* Ca4Bi2O in I4/mmm, +1.2% shear strain between [001] and [100]: DFT-PBEsol effective mass of electrons 0.20 m_0
* Y3PtCd2 in P-3m1: LAK D(E) averaged from about 0.2 eV below to about 0.2 eV above E<sub>F</sub> 0.563 states/eV per atom
* Pb<sub>3</sub>Cd<sub>2</sub>S<sub>5</sub> in I4/mmm: HISS+SOC calculated E<sub>g</sub> 0.82 eV
* Ag<sub>2</sub>B<sub>2</sub>S<sub>3</sub>Se in P1, P1 order with 40% unlike pairs: DFT-PBEsol (remark: doubtful: a label or description may not fit the structure that was computed) E − E(C2 order, 46% unlike pairs) 2.986 meV per atom
* Co<sub>3</sub>Zn<sub>2</sub>Sn in P-3m1: rMS-RPBEl cell volume per atom 12.6 A^3/atom
* PtAgF6 in R-3, started as R-3: DFT-r2SCAN D(E) averaged from about 0.4 eV below to about 0.4 eV above E<sub>F</sub> 0.698 states/eV per atom
* CS2 in P42/mnm, at 2 GPa: r2SCAN+rVV10 calculated E<sub>g</sub> 2.47 eV
* YPd<sub>2</sub>Al<sub>3</sub> in P6/mmm, on the lattice of UPd2Al3: DFT-r2SCAN bulk modulus B 117 GPa
* Lu<sub>3</sub>InC in Pm-3m, +1.6% biaxial strain in the (110) plane: DFT-r2SCAN calculated E<sub>g</sub> 0.00 eV
* CePtSi in I4<sub>1</sub>md: OFR2 D(E) averaged from about 0.2 eV below to about 0.2 eV above E<sub>F</sub> 1.660 states/eV per atom
* KRb5Cu2Br4 in C2/m, on the lattice of KRb5Au2Br4: PET-MAD-S 1.6 (machine-learned potential) G<sub>H</sub> 6.29 GPa, aggregate Young's modulus Y (VRH) 15.90 GPa, Poisson's ratio (Voigt–Reuss–Hill average) 0.263, polycrystalline longitudinal sound velocity 2.517 km/s, transverse sound velocity v<sub>t</sub> of the polycrystalline aggregate 1.426 km/s, Debye temperature derived from elastic moduli 137.1 K
* EuOBr in P4/nmm, +2.4% uniaxial strain along [001]: rev-vdW-DF2+SOC magnetic moment per atom 1.99 μB per atom
* CdAl<sub>2</sub>GeO<sub>6</sub> in P-3m1: HSE12s calculated smallest direct gap 0.607 eV
* Cr<sub>4</sub>Fe<sub>2</sub>PtNi<sub>3</sub> in P4mm: MACE-MPA-0 (machine-learned potential) elastic stiffness c11 156.6 GPa, elastic stiffness c12 204.2 GPa, elastic stiffness c13 138.0 GPa, elastic stiffness c33 212.0 GPa, elastic stiffness c44 126.3 GPa
* Nb2Sn3Pb in Fdd2: DFT-HSE06 formation enthalpy -0.11 eV atom⁻¹
* VTiTaGe<sub>3</sub> in Imm2, at 15 GPa: vdW-DF-cx D(E) averaged from about 0.2 eV below to about 0.2 eV above E<sub>F</sub> 0.742 states/eV per atom
* KO in Cmce, +1.5% uniaxial strain along [100]: DFT-HSE06 a-axis lattice constant 6.846 angstrom, unit cell dimension b 6.979 angstrom, c-axis lattice parameter 6.472 angstrom, calculated density 2.367 g/cc, mean NN distance 2.091 angstrom, shortest center-to-vertex distance in the O coordination polyhedron 1.493 angstrom [measured: KO (Cmce): a = 6.736, b = 7.001, c = 6.479 Å (diffraction, on the paper's own axes); unstrained KO (Cmce): density 2.4 g/cm³]
* AgAlIBr<sub>3</sub> in P1: DFT-PBEsol effective mass of electrons 0.34 m_0
* CoNi7B4 in Cmm2: DFT-PBEsol (remark: without LO-TO splitting) maximum zone-center phonon frequency (no LO-TO splitting) 570 1/cm
* Fe<sub>4</sub>NiGa<sub>2</sub> in R-3m: DFT-PBEsol D(E) averaged from about 0.2 eV below to about 0.2 eV above E<sub>F</sub> 0.457 states/eV per atom, spin polarisation near the Fermi level 12.56 %, largest atomic spin magnetic moment 2.179 Bohr magnetons
* orthorhombic Cu<sub>2</sub>GeSe<sub>3</sub>, +0.75% uniaxial strain along [010]: DFT-PBEsol D(E) averaged from about 0.2 eV below to about 0.2 eV above E<sub>F</sub> 0.153 states/eV per atom, strain energy 0.299 meV per atom, σ<sub>uniaxial</sub> (tensile > 0) 0.638 GPa
* TaNbNi in P4/nmm, on the lattice of TaNbPd: DFT-PBEsol D(E) averaged from about 0.2 eV below to about 0.2 eV above E<sub>F</sub> 0.947 states/eV per atom
* Ti<sub>5</sub>Co<sub>4</sub>Pt in P4/mmm: DFT-PBEsol (remark: doubtful) c-axis lattice parameter 15.86 angstrom
* Fe5Ge in P-3m1, +1% biaxial strain in the (11-20) plane: DFT-r2SCAN D(E) averaged from about 0.2 eV below to about 0.2 eV above E<sub>F</sub> 0.626 states/eV per atom, spin polarisation near the Fermi level -43.17 %, largest atomic spin magnetic moment 2.629 Bohr magnetons
* Pb2GeO4 in Pnma, on the lattice of Pb2SiO4: DFT-HSE06 calculated E<sub>g</sub> 3.97 eV
* RaIrPdSe6 in P-6m2: DFT-HSE06 (remark: doubtful: the cell's symmetry or starting geometry may have kept it from a lower structure) D(E) averaged from about 0.2 eV below to about 0.2 eV above E<sub>F</sub> 0.316 states/eV per atom
* CoNi3GeSi3 in R3, +3% biaxial strain in the (0001) plane, other dimensions held: DFT-r2SCAN D(E) averaged from about 0.2 eV below to about 0.2 eV above E<sub>F</sub> 0.365 states/eV per atom, strain energy 26.10 meV per atom, mean in-plane normal stress in the tension-positive convention 11.36 GPa
* MnAg<sub>2</sub>Sn in Fm-3m, on the lattice of MnPd2Sn: DFT-PBEsol magnetic moment per atom 0.98 μB per atom
* Pd, +1.5% biaxial strain in the (111) plane, other dimensions held: LAK D(E) averaged from about 0.2 eV below to about 0.2 eV above E<sub>F</sub> 2.413 states/eV per atom, average v<sub>F</sub> 2.503 10⁵ m/s, strain energy 6.492 meV per atom, mean in-plane normal stress in the tension-positive convention 3.923 GPa
* Sr<sub>2</sub>AlNbO<sub>6</sub> in C2/m: SevenNet-0 (machine-learned potential) cell volume per atom 12.2 A^3/atom
* AlVO4 in Cmcm: WC calculated smallest direct gap 3.128 eV
* CsRbHgTe in P4<sub>2</sub>22: DD-r2SCANH calculated E<sub>g</sub> 2.97 eV